{"compound": "FeSi-type RuSi(001)", "space_group": "P213", "system": "16.6 Å slab", "method": "PBEsol", "remark": "doubtful: it includes the strain energy of another functional's geometry", "surface energy [J m-2]": 2.42}
{"compound": "Ti3Co2NiGe3", "space_group": "Amm2", "method": "PBE", "V/N [Å³/atom]": 13.9}
{"compound": "Zn2SnGeN4", "space_group": "Pc", "method": "PET-MAD-S 1.6 (machine-learned potential)", "E_form [eV/atom]": -0.25}
{"compound": "YScIn2N4", "space_group": "Pmmm", "system": "Mg-on-Y substitution, on 1 of 4 sublattice sites", "method": "PBEsol", "substitutional energy [eV]": 2.79}
{"compound": "Si5C(100)", "space_group": "I-4m2", "system": "5.4 Å layer with hydrogen surface passivation", "method": "LDA", "remark": "doubtful: it includes the strain energy of another functional's geometry", "γ (relative to bulk and molecular H2) [J m-2]": -0.471}
{"compound": "Na2SeO4", "space_group": "Fddd", "system": "neutral O vacancy, 28-atom cell, from the pure elements", "method": "PBEsol", "remark": "doubtful: it includes the strain energy of another functional's geometry", "E_form [eV]": 1.31}
{"compound": "MnFeNi", "space_group": "I4mm", "measured": "MnFeNi (alloy, Fm-3m): shear modulus 76.1 GPa (293 K)", "method": "PBE", "remark": "not the ground state", "DOS near E_F (about ±0.2 eV) [states/eV per atom]": 1.383, "avg. Fermi velocity v_F [10⁵ m/s]": 2.267, "spin polarization around the Fermi energy [%]": 46.95, "largest local magnetic moment (spin contribution) [Bohr magnetons]": 2.234, "Hill shear modulus [GPa]": 65.66, "Hill Young's modulus E_H [GPa]": 177.1}
{"compound": "In(001)", "space_group": "I4/mmm", "system": "13.6 Å slab", "measured": "In (tetragonal, In type, I4/mmm): work function 4.08 eV", "method": "WC", "WF [eV]": 4.05}
{"compound": "PtPdTe2Se2", "space_group": "Pm", "method": "PBEsol", "lattice parameter a [Å]": 4.907, "b lattice parameter [Å]": 3.908, "c lattice constant [Å]": 6.770}
{"compound": "HfSe2(001)", "space_group": "P21/c", "system": "16.2 Å slab", "measured": "bulk HfSe2 (1T, P-3m1): smallest direct gap 2.02 eV (reflectivity)", "method": "PBEsol", "theoretical minimum direct band gap [eV]": 0.962}
{"compound": "NbSiC2", "space_group": "P63mc", "method": "PBE", "DOS near E_F (about ±0.4 eV) [states/eV per atom]": 0.410}
{"compound": "TiW", "space_group": "Cmmm", "method": "PBEsol", "DOS near E_F (about ±0.2 eV) [states/eV per atom]": 1.344, "avg. Fermi velocity v_F [10⁵ m/s]": 4.212}
{"compound": "L12 TaCo3", "system": "neutral antisite Co on the Ta sublattice, 32 atoms per supercell", "method": "PBEsol", "remark": "doubtful", "DOS near E_F (about ±0.4 eV) [states/eV per atom]": 1.013, "spin polarization around the Fermi energy [%]": -35.14}
{"compound": "Al4As3Sb", "space_group": "Cm", "system": "(010) surface, 10.3 Å film", "method": "LDA", "remark": "doubtful: it includes the strain energy of another functional's geometry", "surface energy [J m-2]": 0.83}
{"compound": "Y3NiPd2Al3", "space_group": "P-6", "method": "PBEsol", "DOS near E_F (about ±0.4 eV) [states/eV per atom]": 0.667, "alloy formation enthalpy from the P-62m parent compounds YNiAl and YPdAl [meV per atom]": 9.281}
{"compound": "FeB-type TiSi(001)", "system": "10.0 Å slab", "measured": "bulk TiSi (Pnma): band gap 0 eV (metallic, no gap)", "method": "WC", "theoretical electronic band gap [eV]": 0.00}
{"compound": "ScGeBiTe4", "space_group": "R3m", "system": "Ti-on-Sc substitution, on 1 of 4 sublattice sites", "method": "vdW-DF-cx", "net μ_spin per cell [Bohr magnetons]": 1, "largest local magnetic moment (spin contribution) [Bohr magnetons]": 0.947}
{"compound": "Ta2TiC3", "space_group": "Immm", "method": "vdW-DF", "DOS near E_F (about ±0.4 eV) [states/eV per atom]": 0.307}
{"compound": "orthorhombic PtSi", "space_group": "Pnma", "system": "neutral Si vacancy defect, 32-atom supercell, Pt-rich conditions", "method": "PBEsol", "E_form [eV]": -0.56}
{"compound": "Cd4S3O", "space_group": "Pm-3m", "method": "LDA", "θ_D^el [K]": 317.8}
{"compound": "Sb8S6TeSe5", "space_group": "Pm", "method": "r2SCAN+D3(BJ)", "theoretical electronic band gap [eV]": 0.90}
{"compound": "cubic EuF2", "method": "LDA", "DOS near E_F (about ±0.4 eV) [states/eV per atom]": 0.277, "spin polarization around the Fermi energy [%]": 88.50, "largest local magnetic moment (spin contribution) [Bohr magnetons]": 6.810}
{"compound": "GaAl5N6", "space_group": "P31m", "system": "neutral N vacancy (site 1 of 3), 36-atom cell, from the pure elements", "method": "LDA", "remark": "doubtful: it includes the strain energy of another functional's geometry", "E_form [eV]": 6.78}
{"compound": "MgHg3ZnTe5", "space_group": "Imm2", "method": "PBEsol", "lowest ω_opt(Γ) (< 0 if imaginary) [cm^-1]": 19.09}
{"compound": "corundum-type In2O3", "space_group": "R-3c", "system": "(0001) surface, 9.8 Å film", "measured": "bulk In2O3 (cubic bixbyite, Ia-3): band gap 2.7 eV (single crystal, photoemission)", "method": "HSE06@PBE", "theoretical minimum direct band gap [eV]": 2.797}
{"compound": "SrMgSe2(110)", "space_group": "P4/mmm", "system": "14.8 Å slab", "method": "HSE06@PBE", "conduction band minimum below the vacuum level [eV]": 3.18}
{"compound": "Li2PdO2(010)", "space_group": "Immm", "system": "3.8 Å slab", "method": "SevenNet-l3i5 (machine-learned potential)", "surface energy [J m-2]": 0.59}
{"compound": "Hg3Zn3Se5Te", "space_group": "P3m1", "system": "neutral antisite Se on the Hg sublattice (next to 4 Se), 36-atom supercell, referenced to the pure elements", "method": "PBE", "remark": "doubtful: it includes the strain energy of another functional's geometry", "E_form [eV]": 1.36}
{"compound": "Hf3ScN4", "space_group": "Pm-3m", "method": "PBE", "ω_max(Γ) of the simulation cell [cm^-1]": 493.8, "alloy formation enthalpy from the Fm-3m parent compounds HfN and ScN [meV per atom]": -53.45}
{"compound": "ordered ZnIn0.5Al1.5O4", "space_group": "Cm", "system": "neutral Al vacancy defect (site 2 of 3), 28 atoms per supercell", "method": "r2SCAN", "net μ_spin per cell [Bohr magnetons]": 3, "largest local magnetic moment (spin contribution) [Bohr magnetons]": 0.481}
{"compound": "MnFeCo", "space_group": "P3m1", "system": "(11-20) surface, 6.1 Å film", "method": "PET-OMat-S (machine-learned potential)", "surface energy [J m-2]": 2.62}
{"compound": "SnGe2SeTe2", "space_group": "P3m1", "system": "(11-20) surface, 6.4 Å film", "method": "LDA", "remark": "doubtful: the cell's symmetry or starting geometry may have kept it from a lower structure", "conduction band minimum below the vacuum level [eV]": 4.41}